Simulation summary

1. rhombohedral InGa3PAs3(11-20) slab (R3m), 6.1 Å thin film: DFT-r2SCAN surface energy σ 0.70 J/m2
2. tetragonal Sr2PdNi3Sn4 (P-4m2), neutral Sr vacancy, 30-atom cell, μi = μi(pure element): DFT-HSE06 (remark: doubtful: it includes the strain energy of another functional's geometry) defect formation enthalpy ΔHf 3.42 eV
3. rhombohedral CsReCl6(11-20) slab (R-3), 4.7 Å thin film: HSE12s (remark: doubtful: this k-mesh is coarse for a metal) electron affinity (EA) 6.16 eV
4. tetragonal NbNi (P4/nmm): DFT-r2SCAN volume per atom 14.4 Å³ per atom
5. triclinic KSn2Se2S2 (P1): DFT-HSE06 ΔEf -0.68 eV per atom
6. antiperovskite Co3ZnC, substitutional Cd on the Zn site, 12.5% Cd-doped: SOGGA N(E) within ~0.4 eV of EF 0.997 states/eV per atom, DOS spin polarization near EF -28.53 %, net spin magnetic moment per cell 8.108 μB, largest single-site spin moment (m_max) 0.372 μB
7. CaTaGe (P4/nmm), (101) surface, 3.6 Å film: DFT-r2SCAN computed Eg 0.00 eV
8. monoclinic PdAu6In2(010) slab (C2/m), 6.2 Å thin film: HSEsol N(E) within ~0.2 eV of EF 0.219 states/eV per atom
9. cubic Ti3Cu2O(001) slab (P4_132), 5.0 Å thin film: DFT-PBEsol surface energy σ 2.33 J/m2
10. trigonal Mg3Cu8In (P3m1), substitutional Ca on the Mg site (next to 12 Cu, 1 In and 3 Mg), substituted fraction x = 1/9: DFT-PBEsol substitution energy E_sub 0.06 eV
11. orthorhombic ZnTiO3(010) slab (Cmc2_1), 13.7 Å thin film: HISS computed minimum direct band gap 4.758 eV [experiment: bulk ZnTiO3 (R-3): band gap = 3.1 eV]
12. Mn3N (P-6m2), (11-20) surface, 5.1 Å film: PBEsol+DMFT largest persistent d-electron local moment in the paramagnet 3.867 μB, largest unscreened (instantaneous) d-shell local moment 3.956 μB
13. trigonal Ga7AlN5As3 (P3m1), substitutional In on the Ga site (next to 1 N), substituted fraction x = 1/14: DFT-PBEsol N(E) within ~0.4 eV of EF 0.105 states/eV per atom
14. monoclinic Ge4Bi3InTe10 (Pm), neutral Bi vacancy (site 3 of 3), cell size N_atoms = 36: r²SCAN+rVV10 average outward displacement of the defect's nearest neighbors -0.075 Å, maximum host-atom displacement 0.462 Å
15. monoclinic AgTl3Te2 (P2_1/c): DFT (LDA) (remark: doubtful: it includes the strain energy of another functional's geometry) ΔEf -0.17 eV per atom [experiment: formation enthalpy = -149 kJ/mol (at 298 K, by electromotive force measurements)]
16. tetragonal MnPtCu2(100) slab (I4/mmm), 7.4 Å thin film: PBEsol+DMFT computed Eg 0.00 eV
17. tetragonal FePd2Cu(100) slab (I4/mmm), 9.7 Å thin film: DFT-r2SCAN WF 4.55 eV
18. hexagonal Zr5Pb3P (P6_3/mcm), neutral Zr vacancy (17-fold site), 36-atom cell, μi = μi(pure element): DFT-r2SCAN defect formation enthalpy ΔHf 2.59 eV
19. MoO2, (111)-cut slab, thickness ≈ 8 Å: DFT-PBEsol (remark: doubtful) WF 5.04 eV
20. tetragonal Cs2MoOF5(100) slab (I4mm), 6.4 Å thin film: DFT-PBEsol VBM depth below vacuum 4.20 eV
21. monoclinic GeS (P2_1/m), substitutional Pb on the Ge site, 6.25% Pb-doped: B3LYP (remark: doubtful: the cells may differ in a second way, such as a distortion that only some of them made, so their differences needn't come from the stated change) computed maximum gap around the Fermi energy 1.630 eV, computed ε(lowest unoccupied) − ε(highest occupied) 1.630 eV [experiment: undoped GeS (orthorhombic, Pnma): band gap = 1.8 eV]
22. monoclinic AuSn4Sb(001) slab (C2/c), 8.8 Å thin film: WC (remark: doubtful: it includes the strain energy of another functional's geometry) surface energy σ 0.49 J/m2
23. hexagonal MnNi6Zn (P-6m2), neutral Ni vacancy (site 2 of 2), 24-atom cell, μi = μi(pure element): DFT-PBEsol defect formation enthalpy ΔHf 1.59 eV
24. monoclinic ordered Ta0.6Nb0.4W (P2/m), neutral Nb on the W site (next to 2 Nb, 2 Ta and 4 W), cell size N_atoms = 40: DFT-PBEsol N(E) within ~0.4 eV of EF 0.774 states/eV per atom
25. trigonal Ta3Nb2Mo2P7 (P3m1), neutral Mo vacancy (site 1 of 2), 42-atom cell, μi = μi(pure element): vdW-DF3-opt1 (remark: doubtful: it includes the strain energy of another functional's geometry) defect formation enthalpy ΔHf 3.16 eV
26. monoclinic La2IrRu2Ni (C2/m): LAK (remark: doubtful: it includes the strain energy of another functional's geometry) ΔEf -0.36 eV per atom
27. thortveitite-type Ca2As2O7(110) slab, 11.1 Å thin film: PBEsol+D3(BJ) (remark: doubtful: the cells may differ in a second way, such as a distortion that only some of them made, so their differences needn't come from the stated change) VBM depth below vacuum 6.48 eV
28. MgCe2Cu2 (P4/mbm), Ca substituting for Mg, 1 in 6: DFT-PBEsol (remark: doubtful) N(E) within ~0.4 eV of EF 3.633 states/eV per atom, net spin magnetic moment per cell 2.05 μB
29. orthorhombic InAlBP3 (Pmn2_1), substitutional Sn on the In site, substituted fraction x = 1/4: DFT-HSE06 (remark: doubtful: it includes the strain energy of another functional's geometry) substitution energy E_sub 1.25 eV
30. orthorhombic Sc2Pt2Ga(100) slab (Immm), 4.2 Å thin film: DFT-r2SCAN WF 3.97 eV
31. tetragonal KAuC2(110) slab (P4/mmm), 14.9 Å thin film: DFT-HSE06 surface energy σ 0.14 J/m2
32. monoclinic Zn3Se2Te(010) slab (Cc), 6.1 Å thin film: DFT-HSE06 surface energy σ 0.32 J/m2